{"formula": "Si: the Si(001) surface with 1 Ge and 3 H added, structure 67297d", "xc": "r²SCAN", "net change in energy since the start [eV]": 0.08}
{"formula": "cubic PtCu (100) surface", "sg": "Pm-3m", "xc": "r²SCAN", "WF [eV]": 5.00}
{"formula": "900 °C-grown Ge with 10^18/cm³ In doping and 10^19.8/cm³ Sb co-doping", "xc": "VASP (PBEsol)", "base-10 logarithm of the hole concentration per cm³": 17.13, "log10 of the compensating charge density in e/cm³": 19.8, "log10 concentration at the solubility limit (at./cm³)": 19.60, "solute supersaturation Δμ [eV]": 0.190}
{"formula": "SrBNCl2", "sg": "P-3m1", "xc": "r2SCAN+rVV10", "calculated energy band gap [eV]": 4.43}
{"formula": "hexagonal ZrCoSn", "sg": "P-62m", "xc": "r²SCAN", "enthalpy of formation [eV atom⁻¹]": -0.44}
{"formula": "orthorhombic TaO₂Cl", "sg": "Cmcm", "xc": "DD-r2SCANH with spin-orbit coupling", "calculated energy band gap [eV]": 4.28}
{"formula": "SrMo2N3", "sg": "P-6m2", "xc": "r²SCAN", "calculated energy band gap [eV]": 0.00}
{"formula": "hexagonal Th₇Co₃", "sg": "P6₃mc", "xc": "r2SCAN+rVV10", "volume per atom [Å³ per atom]": 24.8, "expt.": "volume 25.82 Å³/atom (diffraction)"}
{"formula": "triclinic CdBeAl₂Se₅", "sg": "P1", "case": "neutral point defect v_Cd, Cd-rich growth conditions", "xc": "r2SCAN+rVV10", "defect formation enthalpy ΔHf [eV]": 3.38}
{"formula": "monoclinic La₃SbSe₃", "sg": "Cc", "xc": "an optimally tuned hybrid (PBE-based, with a spin-orbit correction)", "calculated energy difference ΔEg between the smallest direct and fundamental band gaps using the optimally tuned (OT) hybrid [eV]": 0.00}
{"formula": "cubic PrHoAl₄", "sg": "F-43m", "xc": "r²SCAN", "enthalpy of formation [eV atom⁻¹]": -0.54}
{"formula": "cubic ZrO₂", "sg": "Fm-3m", "xc": "HSE", "calculated direct gap Eg^dir [eV]": 5.40, "expt.": "ZrO2 (monoclinic, P21/c): smallest direct gap 5.3 eV (electron energy loss spectroscopy)"}
{"formula": "tetragonal Al₃BAs₄O₁₆", "sg": "I-4", "xc": "r²SCAN", "ρ_calc [g/cc]": 3.04, "decomposition energy (negative if stable) [meV atom⁻¹]": 18, "E_coh [eV atom⁻¹]": 5.15}
{"formula": "hexagonal AcSi₂", "sg": "P6/mmm", "xc": "GGA-PBE", "enthalpy of formation [eV atom⁻¹]": -0.53}
{"formula": "cubic double perovskite Ba₂ZnWO₆", "xc": "r²SCAN", "enthalpy of formation [eV atom⁻¹]": -2.71}
{"formula": "rhombohedral CeNH", "sg": "R-3m", "xc": "r2SCAN+rVV10", "ρ_calc [g/cc]": 6.27, "decomposition energy (negative if stable) [meV atom⁻¹]": 15, "E_coh [eV atom⁻¹]": 5.04}
{"formula": "tetragonal CsIrP", "sg": "P4/nmm", "xc": "vdW-DF3-opt2", "interlayer slip barrier per unit area [meV/Å²]": 0.13, "interlayer sliding barrier (at the harder gap if there are two) [meV/Å²]": 0.13}
{"formula": "MgAu8", "sg": "C2/m", "case": "(001) surface", "xc": "BEEF-vdW, on RPBE's structures", "ΔE_ads of O* (DFT, BEEF-vdW) [eV]": 2.68}
{"formula": "tetragonal CsPd₂BiSb (103) surface", "sg": "I4mm", "xc": "GGA-PBE", "remark": "perhaps lowered by a distortion", "surface formation energy [J/m²]": 0.24}
{"formula": "cubic Ca₆AlSbO₂", "sg": "Fm-3m", "xc": "r²SCAN", "volume per atom [Å³ per atom]": 22.2}
{"formula": "tetragonal KCa₂PdH₅", "sg": "I4/mcm", "xc": "r²SCAN", "ρ_calc [g/cc]": 3.07, "decomposition energy (negative if stable) [meV atom⁻¹]": 36, "E_coh [eV atom⁻¹]": 2.84}
{"formula": "cubic perovskite KMgCl₃", "xc": "r2SCAN+rVV10", "EST(h⁺) [eV]": 0.99, "depth of the in-gap state of the self-trapped hole [eV]": 2.88}
{"formula": "tetragonal RbIrSn₄ (001) surface", "sg": "I4/mcm", "case": "alternative termination", "xc": "GGA-PBE", "surface formation energy [J/m²]": 0.30}
{"formula": "Sn2OS", "sg": "P4/nmm", "xc": "HSE06+D3", "enthalpy of formation [eV atom⁻¹]": -0.84}
{"formula": "Mg2PN3", "sg": "Cmc21", "xc": "r²SCAN", "total magnetic moment per atom [Bohr magnetons per atom]": 0.00}
{"formula": "Os(0001) with a lattice strain of +2% (38 °C, 100 Pa)", "xc": "RPBE", "lowest energy of exchange with the subsurface layer [eV]": 0.00, "activation energy for OH + H [eV]": 0.86}
{"formula": "SnSe, doped with 10^19.68 cm⁻³ Tl, grown at 600 °C with anion share 1", "xc": "HSE (33% exact exchange) defect energies in mass action", "base-10 logarithm of the hole concentration per cm³": 19.78, "log10 of the compensating charge density in e/cm³": 16.3}
{"formula": "4H-SiC, doped with 10^20.45 cm⁻³ Al, grown at 2200 °C with anion share 1", "xc": "VASP (PBEsol)", "base-10 logarithm of the hole concentration per cm³": 20.45, "acceptor level measured from the valence-band edge [eV]": 0.160, "solute supersaturation Δμ [eV]": -0.250}
{"formula": "rhombohedral RbBiRh₂O₆", "sg": "R-3", "xc": "GGA-PBEsol", "ρ_calc [g/cc]": 5.70}
{"formula": "hexagonal CsAlF₄", "sg": "P-62m", "xc": "r²SCAN", "enthalpy of formation [eV atom⁻¹]": -3.65}
{"formula": "InSe: monolayer InSe with 3 S added and 1 Se removed, structure d49d22", "xc": "Our DFT code (PBEsol)", "net change in energy since the start [eV]": 0.00}
{"formula": "Zr2TaNb", "sg": "Immm", "xc": "r2SCAN+rVV10", "total magnetic moment per atom [Bohr magnetons per atom]": 0.00}